We ran PET-OMat-S+D3(BJ) (machine-learned potential) on orthorhombic Al$_{3}$AsSb$_{2}$ [Pmm2, No. 25] and found that its volume is 26.9 Å³/atom.

We ran N12 on tetragonal CaIrMnSi$_{2}$ [I$\bar{4}$m2, No. 119] and found that its magnetic moment is 0.45 μB/atom.

When GaAl2P2As [I-4m2] (+1.5% biaxial strain in the (001) plane) is calculated with mBEEF, the energy relative to the unstrained cell is 4.443 meV/atom and the mean in-plane stress, positive in tension is 1.799 GPa.

We ran r²SCAN+rVV10 on rhombohedral Sr$_{2}$Au$_{3}$Ge [R$\bar{3}$m, No. 166] and found that its volume is 22.2 Å³/atom.

When epsilon1-tricopper germanide [Pmmn, No. 59] ((010)-plane biaxial strain: +2%) is calculated with DFT (r2SCAN), the density of states within about 0.2 eV of the Fermi level is 0.269 states/eV per atom and the mean in-plane stress, positive in tension is 3.541 GPa.

When PtCl₂Br₂ [P2/m] is calculated with DFT-LDA, the formation energy is -0.72 eV/atom.

When delafossite silver aluminium oxide [R$\bar{3}$m, No. 166] is calculated with WC (remark: doubtful: it includes the strain energy of another functional's geometry), the energy relative to the P63/mmc structure is 0.01 meV/atom.

We ran DFT-LDA on 1T-palladium ditelluride and found that its density of states within about 0.4 eV of the Fermi level is 0.471 states/eV per atom.

We ran MACE-MPA-0+D3(BJ) (machine-learned potential) on AcZn2VN4 [I-42m] (+2% uniaxial strain along [001], other dimensions held) and found that its uniaxial stress, positive in tension is 2.794 GPa.

When cubic K$_{2}$TiTaO$_{6}$ [Fm$\bar{3}$m, No. 225] is calculated with DFT (r2SCAN), the resistivity at 300 K is 52.6 μΩ cm.

We ran hybrid DFT (HSE06) on tetragonal Ca$_{2}$HgNAs [P4/mmm, No. 123] (same cell size and shape as Ca$_{2}$HgNSb) (remark: without LO-TO splitting) and found that its highest zone-center phonon is 438 cm-1.

When MoTeS4 [P2/m] (+3% biaxial strain in the (100) plane) is calculated with r²SCAN+rVV10, the lattice constant a is 6.062 Å, the lattice constant b is 3.766 Å, the lattice constant c is 6.612 Å, the density is 4.142 g/cm³, the mean distance to the nearest neighbour is 2.511 Å and the shortest distance from Te to its first shell of neighbours is 2.626 Å.

When hexagonal V$_{2}$CN [P$\bar{6}$m2, No. 187] is calculated with DFT (PBEsol) (remark: without LO-TO splitting), the highest zone-center phonon is 723 cm-1.

When orthorhombic RuPtCuAl$_{3}$ [Amm2, No. 38] is calculated with hybrid DFT (HSE06) (remark: without LO-TO splitting), the highest zone-center phonon is 400 cm-1.

When magnesium aluminium oxide spinel is calculated with rigid-ion Morse (force field), the volume is 9.4 Å³/atom. When it is measured, the volume is 9.42 Å³/atom (diffraction).

When ScInCO [P63mc] is calculated with MACE-MPA-0 (machine-learned potential), the formation energy is -1.11 eV/atom.

We ran hybrid DFT (HSE06) on tetragonal MgZn$_{4}$Te$_{4}$S [I$\bar{4}$, No. 82] and found that its lowest optical phonon at the zone centre (negative if imaginary) is 64.12 cm⁻¹.

We ran rVV10 on hexagonal SiSe$_{2}$ (silicon(IV) selenide) [P6$_{3}$mc, No. 186] (remark: without LO-TO splitting) and found that its highest zone-center phonon is 443 cm-1. As measured, SiSe2 (bulk chain structure of edge-sharing tetrahedra, Ibam) has a highest zone-centre phonon of 515 cm⁻¹ (Raman).

We ran r²SCAN+D4 on cubic Cs$_{2}$LiAlCl$_{6}$ [Fm$\bar{3}$m, No. 225] (1 GPa) and found that its lowest optical phonon at the zone centre (negative if imaginary) is 66.35 cm⁻¹, its mean electronic relative permittivity is 2.958, its long-wavelength refractive index (mean over directions) is 1.720 and its birefringence (extraordinary less ordinary index) is 0.000.

When tetragonal Hf$_{2}$MoAu [P4/mmm, No. 123] is calculated with PET-MAD-S 1.6 (machine-learned potential) (remark: without LO-TO splitting), the highest zone-center phonon is 207 cm-1.

We ran DFT (r2SCAN) on cubic BeTe (beryllium telluride) [F$\bar{4}$3m, No. 216] (sheared by +6.75% between the [110] and [001] axes) and found that its lowest optical phonon at the zone centre (negative if imaginary) is 429.4 cm⁻¹, its mean electronic relative permittivity is 6.917 and its long-wavelength refractive index (mean over directions) is 2.630. When unstrained BeTe (F-43m) is measured, the electronic permittivity is 6.9 and the refractive index is 2.65 (at 589 nm).

When TaW5 [Cmmm] is calculated with EAM (force field) (remark: without LO-TO splitting), the highest zone-center phonon is 226 cm-1.

We ran PET-OMAD-S (machine-learned potential) on tetragonal TaNbCo$_{4}$Al$_{6}$ [I4/mmm, No. 139] ((100)-plane biaxial strain: +0.5%) and found that its lowest optical phonon at the zone centre (negative if imaginary) is 116.6 cm⁻¹.

When cubic VSi [P2$_{1}$3, No. 198] is calculated with DFT (r2SCAN), the density is 5.019 g/cm³, the mean distance to the nearest neighbour is 2.377 Å, the lattice constant a is 4.711 Å and the mean distance from the V site to its 13 nearest neighbours is 2.696 Å.

We ran SevenNet-0+D3(BJ) (machine-learned potential) on cubic YNbO$_{4}$ (yttrium orthoniobate) [F$\bar{4}$3m, No. 216] (remark: without LO-TO splitting) and found that its highest zone-center phonon is 935 cm-1. Experimentally, YNbO4 (M fergusonite (monoclinic), C2/c) has a highest zone-centre phonon of 815 cm⁻¹ (powder, Raman-active modes only, Raman spectroscopy).

When orthorhombic HfGeO$_{4}$ (hafnium germanate) [Pmn2$_{1}$, No. 31] is calculated with DFT (PBEsol), the electron effective mass is 0.38 m_e.

We ran optB88-vdW on TaPt3 [P4/mmm] and found that its volume is 16.1 Å³/atom. Experiment gives TaPt3 (Pmmn) a volume of 15.39 Å³/atom (diffraction).

When 2H-SnS2 [P-3m1] (-1% uniaxial strain along [1-100]) is calculated with rev-vdW-DF2, the calculated smallest direct gap is 1.616 eV. Experimentally, unstrained SnS2 (CdI2 type, P-3m1) has a smallest direct gap of 2.88 eV (single crystal, forbidden direct transitions, optical absorption).

We ran hybrid DFT (HSE06) on Sr3Al2As3P [C2] (+2.4% uniaxial strain along [100], other dimensions held) (remark: without LO-TO splitting) and found that its highest zone-center phonon is 389 cm-1.

We ran MVS on cubic InCu$_{4}$Sn [F$\bar{4}$3m, No. 216] and found that its calculated band gap is 0.00 eV.

We ran DFT (PBEsol) on hexagonal CsAcSe$_{2}$ [P6$_{3}$/mmc, No. 194] ((11$\bar{2}$0) in-plane biaxial strain of +1.6%, no out-of-plane cell relaxation) and found that its calculated smallest direct gap is 2.481 eV.

We ran WC on TlAsF6 [R-3] (-1.5% biaxial strain in the (11-20) plane) and found that its calculated smallest direct gap is 4.788 eV.